DFT results

* MnFePd<sub>3</sub>Pt<sub>3</sub> intermetallic [P2/m]: MACE-MPA-0 (machine-learned potential) (remark: without LO-TO splitting) top zone-centre optical mode 204 cm-1
* K<sub>2</sub>Li<sub>2</sub>GeSe<sub>4</sub> [Fddd]: SevenNet-l3i5+D3(BJ) (machine-learned potential) (remark: without LO-TO splitting) top zone-centre optical mode 416 cm-1
* scandium gallium aluminum nitride (Sc<sub>3</sub>Ga<sub>2</sub>Al<sub>3</sub>N<sub>8</sub>) [Pm]: MACE-MPA-0 (machine-learned potential) (remark: without LO-TO splitting) top zone-centre optical mode 712 cm-1
* Fe6GeSi [P4/mmm]: PET-OMat-S (machine-learned potential) (remark: without LO-TO splitting) top zone-centre optical mode 325 cm-1
* PbSbCl [P3m1]: DFT (PBE) (remark: without LO-TO splitting) top zone-centre optical mode 137 cm-1
* zinc-blende InN: r2SCAN meta-GGA (remark: without LO-TO splitting) top zone-centre optical mode 458 cm-1; vs observed: InN (F-43m): highest zone-centre phonon = 457 cm⁻¹ (film, Raman scattering)
* potassium magnesium antimonide (KMgSb) [P4/nmm], -3% biaxial strain in the (001) plane: DFT-LDA (remark: doubtful; without LO-TO splitting) top zone-centre optical mode 316 cm-1
* BeCdNCl [P3m1], at 20 GPa: DFT (PBEsol) (remark: without LO-TO splitting) top zone-centre optical mode 1243 cm-1
* hcp Ni [P6<sub>3</sub>/mmc]: DFT (PBE) (remark: without LO-TO splitting) top zone-centre optical mode 285 cm-1
* CuGaPCl [R3m]: DFT (PBE) (remark: without LO-TO splitting) top zone-centre optical mode 385 cm-1
* yttrium scandium gallium nitride (Y<sub>6</sub>ScGaN<sub>8</sub>) [C2/m]: PET-OMat-S+D3(BJ) (machine-learned potential) (remark: without LO-TO splitting) top zone-centre optical mode 587 cm-1
* Sn<sub>2</sub>SeTe [P4/mmm], on the lattice of Ge2SeTe: r2SCAN meta-GGA (remark: without LO-TO splitting) top zone-centre optical mode 158 cm-1
* aluminum niobium oxide (AlNbO<sub>4</sub>) [Pnc2], -2.25% biaxial strain in the (100) plane: r2SCAN meta-GGA (remark: without LO-TO splitting) top zone-centre optical mode 917 cm-1
* sodium gold telluride (NaAuTe) [P6<sub>3</sub>/mmc]: MACE-MPA-0 (machine-learned potential) (remark: without LO-TO splitting) top zone-centre optical mode 141 cm-1
* tantalum tungsten carbide (TaWC<sub>2</sub>) [P4/mmm], +1.5% biaxial strain in the (001) plane: r2SCAN meta-GGA (remark: without LO-TO splitting) top zone-centre optical mode 615 cm-1
* Pb2AsVO6 [Amm2]: SevenNet-0 (machine-learned potential) (remark: doubtful: it relaxed to a cell whose proportions differ from the given one's by over 8%; without LO-TO splitting) top zone-centre optical mode 787 cm-1
* GeBi<sub>2</sub>Se<sub>2</sub>Te<sub>2</sub> [I-4m2]: PET-OMAD-S (machine-learned potential) (remark: without LO-TO splitting) top zone-centre optical mode 132 cm-1
* Nb<sub>2</sub>W<sub>2</sub>S<sub>7</sub>Se [P3m1]: GFN1-xTB (tight binding) (remark: without LO-TO splitting) top zone-centre optical mode 441 cm-1
* lead hafnium zirconium oxide (Pb<sub>2</sub>HfZrO<sub>6</sub>) [P4/mmm]: DFT (PBE) (remark: without LO-TO splitting) top zone-centre optical mode 726 cm-1
* BiSbTe<sub>3</sub>, isolated sheet, +0.8% biaxial strain in its plane: PET-OMAD-S (machine-learned potential) (remark: without LO-TO splitting) top zone-centre optical mode 168 cm-1
* lonsdaleite Ge: DFT (PBEsol) (remark: without LO-TO splitting) top zone-centre optical mode 299 cm-1; vs observed: highest zone-centre phonon = 299 cm⁻¹ (4-layer polytype, powder, Raman)
* TiMoRu3Co3 [P-4m2]: MACE-MPA-0 (machine-learned potential) (remark: without LO-TO splitting) top zone-centre optical mode 229 cm-1
* Al<sub>3</sub>PAsSb [Cm]: DFT (PBE) (remark: without LO-TO splitting) top zone-centre optical mode 404 cm-1
* Hg<sub>2</sub>SSe [R3m]: r2SCAN meta-GGA (remark: without LO-TO splitting) top zone-centre optical mode 240 cm-1